Within PBE+D3(BJ), FeTaP$_2$I$_2$ (space group P$\bar{6}$m2) (-0.8% equibiaxial strain in (0001)) is found to have a volume of 20 Å3/atom. Ag$_6$ZnSi (space group Pmm2) (+0.75% equibiaxial strain in (001)) was studied in PET-OMat-S (machine-learned potential), where its volume equals 17 Å3/atom. Rb2CaHfSe4 (space group C2/m) (+1.2% uniaxial strain along [100]) was studied in PBEsol, where its volume equals 28 Å3/atom. magnesium peroxide (space group Fm$\bar{3}$m) was studied in PBE, where its volume equals 10 Å3/atom. In experiments on LaHg (Pm-3m), the volume is 28.25 Å³/atom (diffraction). B2 LaHg was studied in RPBE, where its volume equals 31 Å3/atom. Within MACE-MPA-0 (machine-learned potential), Pt5Ni3 (space group Cmm2) (+2% biaxial strain in the (100) plane) is found to have a volume of 14 Å3/atom. Experimentally, RbAuSe (Cmcm) has a volume of 31.76 Å³/atom (diffraction). RbAuSe (space group Cmcm) was studied in PW91, where its volume equals 35 Å3/atom. GeSnSTe (space group R3m) was studied in PBE, where its volume equals 27 Å3/atom. Within PBE+D3(BJ), InSb$_3$SeTe$_5$ (space group Cm) is found to have a volume of 30 Å3/atom. Experiment gives unstrained BaTiO3 (R3m) a volume of 12.84 Å³/atom (diffraction). rhombohedral barium titanate (+3% equibiaxial strain in (0001)) was studied in PBE, where its volume equals 14 Å3/atom. Experimentally, Re3B (Cmcm) has a volume of 12.21 Å³/atom (diffraction). Within r2SCAN, Re$_3$B (space group Cmcm) is found to have a volume of 12 Å3/atom. GeBi$_2$S$_2$Te$_2$ (space group Imm2) was studied in r2SCAN, where its volume equals 31 Å3/atom. Mg$_4$GeHfO$_8$ (space group P3m1) was studied in PBEsol, where its volume equals 12 Å3/atom. PdNiSi2 (space group Pmn21) (-1.2% biaxial strain in the (010) plane) was studied in PET-OMAD-S (machine-learned potential), where its volume equals 13 Å3/atom. Within RPBE, Ga$_3$AlAs$_4$ (space group P3m1) is found to have a volume of 25 Å3/atom. Within PBEsol, Zr$_3$Ti$_2$Ge$_3$ (space group P6$_3$/mcm) is found to have a volume of 18 Å3/atom. ZrTiGe$_2$Si$_2$ (space group F222) (-0.75% equibiaxial strain in (001)) was studied in PET-OMat-S (machine-learned potential), where its volume equals 16 Å3/atom. Ba$_2$HfO$_4$ (space group I4/mmm) (-1% [001] uniaxial strain) was studied in PET-OMat-S (machine-learned potential), where its volume equals 17 Å3/atom. Cu$_3$GaN (space group Pm$\bar{3}$m) was studied in r2SCAN+SOC, where its volume equals 12 Å3/atom. When unstrained CdBiS2Cl (Pnma) is measured, the volume is 23.76 Å³/atom (293 K, diffraction). CdBiS$_2$Cl (space group Pnma) (-1% equibiaxial strain in (100)) was studied in PBE, where its volume equals 25 Å3/atom. Within PBE, In$_2$NSb (space group P3m1) is found to have a volume of 25 Å3/atom. Hf$_2$WC$_3$ (space group I4/mmm) was studied in WC, where its volume equals 12 Å3/atom. Within PBEsol, Fe2Pt (space group R32) is found to have a volume of 13 Å3/atom. When Ni2CuSn (Fm-3m) is measured, the volume is 13.05 Å³/atom (diffraction). Within MACE-MPA-0 (machine-learned potential), Heusler Ni$_2$CuSn is found to have a volume of 13 Å3/atom.